Sc5Al3N8 [P-6m2], P-6m2 order with 25% unlike pairs / PBEsol / volume: 12 A^3/atom
WC-type zirconium monosulfide / GFN1-xTB (tight binding) / volume: 20 A^3/atom; vs lab value: ZrS (P4/nmm): volume 19.88 Å³/atom (diffraction)